At the DFT (r2SCAN) level, a nitrogen atom occupying an oxygen lattice site in columbite TiO2 (1/16 substitution) (remark: doubtful) shows a computed largest spacing between adjacent energy levels near the Fermi level of 1.437 eV. Experimentally, TiO2 (Pbcn) has a band gap of 3.18 eV (powder, nanostructure, valence-loss EELS and UV-VIS diffuse reflectance).